First-principles data

Ca2MnTaO6 (P21/m), neutral Ca vacancy (site 2 of 2), 40-atom cell by HSE06 => theoretical widest gap near the Fermi level 0.517 eV, theoretical gap between filled and empty levels 0.000 eV, net spin moment of the cell 14 μB, largest spin moment on one atom 3.547 μB
Sr2SnO4 (P42/ncm), Na substituting for Sr, 1 in 8 by HSE06 => theoretical widest gap near the Fermi level 3.215 eV, theoretical gap between filled and empty levels 0.791 eV, net spin moment of the cell 1 μB, largest spin moment on one atom 0.464 μB [lab value: undoped Sr2SnO4 (Cmce): optical gap = 4.6 eV (roughly, at an unstated temperature, by optical absorption)]
galena (lead monosulfide) (Fm-3m, no. 225), N dopant on a S site (NS), substituted fraction x = 1/16 by r2SCAN => theoretical widest gap near the Fermi level 0.694 eV, theoretical gap between filled and empty levels 0.000 eV [lab value: undoped PbS (NaCl type, Fm-3m): band gap = 0.42 eV (300 K, direct)]
In6P3As2Sb (P1, no. 1), Ge dopant on an As site (GeAs), substituted fraction x = 1/6 by r2SCAN => theoretical widest gap near the Fermi level 0.265 eV, theoretical gap between filled and empty levels 0.000 eV
Th2NAsO (P3m1, no. 156), C dopant on a N site (CN), substituted fraction x = 1/6 by DD-RSH-CAM => theoretical widest gap near the Fermi level 0.715 eV, theoretical gap between filled and empty levels 0.535 eV, net spin moment of the cell 1 μB, largest spin moment on one atom 0.325 μB
barium zirconium titanium oxide (Ba2ZrTiO6) (P4mm, no. 99), Sc dopant on a Ti site (ScTi), substituted fraction x = 1/4 by PBEsol (remark: doubtful: the moment doesn't fit the electron count, so bands are partly filled on this k-mesh) => theoretical widest gap near the Fermi level 2.625 eV, theoretical gap between filled and empty levels 0.000 eV [lab value: undoped Ba2ZrTiO6 (alloy, Pm-3m): band gap = 3.3 eV (diffuse reflectance)]
CrPS3Te, Co dopant on a Cr site (CoCr) in a sheet, substituted fraction x = 1/6 by PBEsol => theoretical widest gap near the Fermi level 0.298 eV, theoretical gap between filled and empty levels 0.298 eV
ZrP2O6F2 (P-3, no. 147), neutral vacancy on the P sublattice (VP), 33-atom supercell by HSE06+D3(BJ) => theoretical widest gap near the Fermi level 3.126 eV, theoretical gap between filled and empty levels 3.126 eV, largest spin moment on one atom 1.293 μB
In3Al3P4Sb2 (P1, no. 1) by mBJ => theoretical widest gap near the Fermi level 0.663 eV, theoretical gap between filled and empty levels 0.663 eV
CN (Pnnm), Be substituting for N, 6.25% Be by DD-PBE0 => theoretical widest gap near the Fermi level 2.629 eV, theoretical gap between filled and empty levels 1.437 eV, net spin moment of the cell 1 μB, largest spin moment on one atom 0.193 μB
Mg2SiO4 (dimagnesium silicate) (Fd-3m, no. 227), Ta dopant on a Mg site (TaMg), substituted fraction x = 1/8 by RS-DDH => theoretical widest gap near the Fermi level 4.414 eV, theoretical gap between filled and empty levels 2.894 eV, net spin moment of the cell 1 μB, largest spin moment on one atom 0.706 μB [lab value: undoped Mg2SiO4 (forsterite, Pnma): band gap = 8.8 eV (298 K, approximate value)]
Mg3Cd3S4Te2 (Cm, no. 8) by PBEsol => theoretical widest gap near the Fermi level 0.807 eV, theoretical gap between filled and empty levels 0.807 eV
indium aluminum selenide (InAlSe3) (Cmc21, no. 36), neutral In on the Al site (InAl), 30-atom supercell by evGW@r²SCAN => theoretical widest gap near the Fermi level 2.130 eV, theoretical gap between filled and empty levels 2.130 eV
hexagonal dilithium peroxide, Ni dopant on a Li site (NiLi) (site 2 of 2), substituted fraction x = 1/16 by HSE06 (remark: doubtful) => theoretical widest gap near the Fermi level 2.181 eV [lab value: undoped LiO (P63/mmc): optical gap = 3.0 eV (powder, 295 K, UV/Vis diffuse reflectance)]
tetragonal barium metatitanate (P4mm, no. 99) by HISS+SOC => theoretical widest gap near the Fermi level 4.113 eV, theoretical gap between filled and empty levels 4.113 eV [lab value: band gap = 3.1 eV (undoped, approximate)]
In2Al4As3Sb3 (P1, no. 1) by PBEsol => theoretical widest gap near the Fermi level 0.297 eV, theoretical gap between filled and empty levels 0.297 eV